Simulation summary

Measurements on Cr7C3 (Pnma) find a = 4.526, b = 7.01, c = 12.142 Å (diffraction, on the paper's own axes). At the revPBE+D3 level, orthorhombic Cr7C3 shows a lattice parameter a of 4.432 Å, a lattice constant b of 6.856 Å and a cell parameter along the c axis of 11.917 Å.